Simulation summary

| Crystal | Space group | System | Method | V/N [A^3/atom] | expt. |
|---|---|---|---|---|---|
| RbLaSe2 | R-3m | - | PET-OMAD-S (machine-learned potential) | 33.2 | volume 33.60 Å³/atom (153 K, diffraction) |
| Zr2Co2BiSb | P-4m2 | 1 + 1 superlattice | r²SCAN+SOC | 19.1 | - |
| PbZrO3 (lead zirconate) | Cm | - | r²SCAN | 14.6 | PbZrO3 (Pbam): volume 14.27 Å³/atom (100 K, diffraction) |
| TaRh2Ga | P4/mmm | - | PET-MAD-S 1.6 (machine-learned potential) | 14.6 | - |
| Mo4Al3Pt | Cmm2 | - | PET-OMat-S (machine-learned potential) | 15.4 | - |
| Pb2Zn2SSe3 | R3m | - | LDA+U | 26.1 | - |
| ZrAgGa | Amm2 | - | HSE03 | 18.4 | - |
| Zr3SeS5 | R3 | +1% biaxial strain in the (0001) plane | PET-OMAD-S+D3(BJ) (machine-learned potential) | 21.1 | - |
| Sr2IrPtIn4 | Amm2 | - | HSE | 24.5 | - |
| Zr3GeO8 | I-42m | - | GGA-PBEsol | 10.9 | volume 10.91 Å³/atom (diffraction) |
| Pt2CuAl | P4/mmm | - | DFT-LDA | 13.3 | - |
| Ta3Cr | P4/mmm | - | HSE | 16.5 | - |
| Sr3AsIBr2 | P4/mmm | - | DFT-LDA | 34.2 | - |
| Sc2Si | P-62m | - | r²SCAN | 20.2 | - |
| ZnSiSb2 | Pna21 | - | r²SCAN | 27.5 | - |
| Cs2TaOCl5 | I4mm | - | DFT-LDA | 26.0 | - |